Calculated properties

formula; symmetry; case; functional; remark; result; measured
tetragonal Ca4SbAsO; I4mm; -; r2SCAN+rVV10; -; ΔHf -1.93 eV/atom; -
TiMnP; P-62m; -; PBE; -; atomic volume 12.6 Å³ per atom; -
monoclinic Zn2CoMnO4; Pc; -; r2SCAN+U+rVV10; -; spin-spiral stabilization energy relative to the most stable collinear configuration 0.6 meV per magnetic atom; -
Ti2TaO6Br; Cmcm; -; r2SCAN+rVV10; -; "electron effective mass in the lightest direction 0.49 m_0; m*_DOS,e 1.04 m_0; energy separation to the next conduction band at the CBM 0.16 eV; closest approach in energy of the next band to the lowest conduction band in the vicinity of the CBM 0.12 eV; hole effective mass in the lightest direction 0.96 m_0; m*_DOS,h 6.04 m_0"; -
rhombohedral Ca3La2Ag5; R-3m; -; r²SCAN; -; ΔHf -0.29 eV/atom; -
monoclinic K2CdSiS4; C2; -; r2SCAN+rVV10; -; "ρ_calc 2.81 g/cm3; E_compound − E_competing phases 30 meV atom⁻¹; cohesive energy 3.69 eV/atom"; -
monoclinic tellurium dioxide; P21/c; -; r2SCAN+rVV10; -; ΔHf -1.10 eV/atom; TeO2 (P43212): formation enthalpy -322.7 kJ/mol (298.15 K)
La3RhAu4Zn; Amm2; no spin; r²SCAN; -; "shear modulus μ 17 GPa; elastic modulus 47 GPa"; -
CaCdB2O5; Pc; gap: HSE06, wavelength: 589, thickness: 500; an independent-particle absorption spectrum (r2SCAN, shifted to HSE06's gap); -; "theoretical optical absorption edge minus bandgap 0.40 eV; polarization anisotropy of the absorption onset 0.60 eV; absorption coefficient at 589 nm 0.00 per μm; photovoltaic efficiency limit for an absorber thickness of 500 nm 0.0 %; Abbe value 54.7"; -
buetschliite-type K2Mn(SeO3)2; -; -; r2SCAN+U; -; "maximum on-site magnetic moment 4.31 μ_B; μ_0M_s 0.00 T; energy of the lowest non-ferromagnetic order relative to the ferromagnetic state -5 meV per magnetic atom"; -
monoclinic lithium aluminum sulfate; C2; -; r²SCAN; -; "ρ_calc 2.31 g/cm3; cohesive energy 4.78 eV/atom"; -
tetragonal MoReAlGe3; P4/nmm; -; PBE; -; ΔHf -0.16 eV/atom; -
half-Heusler HoAuPb; -; -; vdW-DF3-opt2; 4f moments left out; net magnetic moment μ 0.00 μB per atom; -
orthorhombic GeSO4; Pnma; -; r2SCANh; -; net magnetic moment μ 0.00 μB per atom; -
trigonal cesium hexafluorogermanate; P-3m1; -; HSE06; -; ΔHf -2.88 eV/atom; -
rhombohedral Ge3As4O12; R3; -; PBE; -; ΔHf -1.37 eV/atom; -
Lu3BiO4Cl4; P4mm; -; r2SCAN+rVV10; -; ΔHf -2.92 eV/atom; -
orthorhombic manganese monoboride; Pnma; -; PBE; -; ΔHf -0.48 eV/atom; MnB (orthorhombic, Pnma): formation enthalpy -75.3 kJ/mol (298.15 K)
zircon-type yttrium orthovanadate; -; -; PBEsol, on the structure from r2SCAN+U; -; PBEsol high-frequency dielectric constant 4.28; -
orthorhombic ZnFeOCl3; Pmm2; -; r2SCAN+U+rVV10; -; "ρ_calc 3.39 g/cm3; E_compound − E_competing phases 16 meV atom⁻¹"; -
NaCl-type lanthanum monotelluride; -; -; r2SCAN+rVV10; -; atomic volume 33.7 Å³ per atom; volume 33.32 Å³/atom (diffraction)
tetragonal magnesium metaphosphate; I4122; -; PBE; -; "ρ_calc 1.16 g/cm3; cohesive energy 5.32 eV/atom"; MgP2O6 (amorphous): density 2.43 g/cm³ (melt-quenched glass)
trigonal titanium monobromide; P-3m1; -; rev-vdW-DF2; -; theoretical band-gap energy 0.00 eV; -
orthorhombic Cs3AuTe; Cmc21; -; PBE; -; "ρ_calc 4.27 g/cm3; cohesive energy 2.22 eV/atom"; -